Formula	Space group	Case	experiment	Method	Remark	Result
AlCu	P4/mmm	-	-	PET-OMat-S (machine-learned potential)	doubtful: it relaxed to a cell whose proportions differ from the given one's by over 8%	bulk modulus B0 111 GPa
Hf2ZrNbO8	Pmm2	-	-	LDA	-	density 8.842 g/cm³; average nearest-neighbor distance ⟨dNN⟩ 2.053 Å; lattice constant a 3.532 Å; lattice constant b 3.532 Å; lattice parameter c 10.07 Å; average Nb-site bond length (4 nearest neighbors) 2.035 Å
Si	Ia-3	-	bulk modulus = 117 GPa (Si-III (bc8), pressure derivative fixed at 5, compression)	GGA-PBEsol	-	bulk modulus B0 90 GPa
Pd5CoSi2Ge	Pm	-	-	MACE-MPA-0 (machine-learned potential)	without LO-TO splitting	top zone-centre optical mode 361 cm^-1
InGaTiAs3	P3m1	-	-	WC	-	theoretical band-gap energy 0.0 eV
VSeTe	-	freestanding sheet, ε = +3% along the shortest lattice translation, zero transverse strain	-	GGA-PBEsol	-	magnetization M 0.3 μB per atom
Zr2Ta3C5	C2/m	-	-	GGA-PBEsol	-	DOS within ~0.2 eV of EF 0.295 states/eV per atom
CrSBr	Pmmn	-	a = 3.507, b = 4.748, c = 7.934 Å (orthorhombic FeOCl-type, 160 K, Pmnm setting, neutron powder diffraction, on the paper's own axes), density = 4.099 g/cm³ (single crystal, 294 K, X-ray density, single-crystal X-ray diffraction)	rev-vdW-DF2	-	lattice constant a 3.521 Å; lattice constant b 4.708 Å; lattice parameter c 7.978 Å; density 4.117 g/cm³; average nearest-neighbor distance ⟨dNN⟩ 2.422 Å
FeNiO2	Fd-3m	-	-	LDA	not the ground state; doubtful: it includes the strain energy of another functional's geometry	energy relative to the R-3m ordering 24.16 meV atom⁻¹
cubic BaTiO3	-	uniaxial [110] strain of +1%, laterally clamped	unstrained BaTiO3 (P4mm): electronic permittivity = 5.4; unstrained BaTiO3 (cubic, Pm-3m): refractive index = 2.42 (mean index)	r²SCAN	-	lowest optical-branch frequency at the BZ center (negative for an imaginary mode) -250.7 cm^-1; average ε∞ 6.060; long-wavelength index of refraction (isotropic average) 2.462
4H-SiC	-	initialized in form 1 of P63mc	-	PET-OMAD-S (machine-learned potential)	-	relative energy E_rel (reference: R3m structure) 1.15 meV atom⁻¹
SrSnO3	R-3	uniaxial [0001] strain of -3%, laterally clamped	-	GGA-PBEsol	-	average nearest-neighbor distance ⟨dNN⟩ 2.129 Å; shortest Sn–neighbor distance in the first coordination shell 2.063 Å; longest Sn bond length in the first coordination shell 2.123 Å
YCl3	-	freestanding sheet	-	r²SCAN	-	electron effective mass m* 1.96 m₀
Y3AlO6	R3	-	-	r²SCAN	doubtful: it includes the strain energy of another functional's geometry	formation energy per atom -3.7 eV per atom
ZrMoCl4	P2/m	on the lattice of VMoCl4	-	rev-vdW-DF2	-	average nearest-neighbor distance ⟨dNN⟩ 2.517 Å; average Zr-site bond length (6 nearest neighbors) 2.574 Å
PbSrRu2O6	Fm-3m	-	-	GGA-PBEsol	-	magnetization M 0.3 μB per atom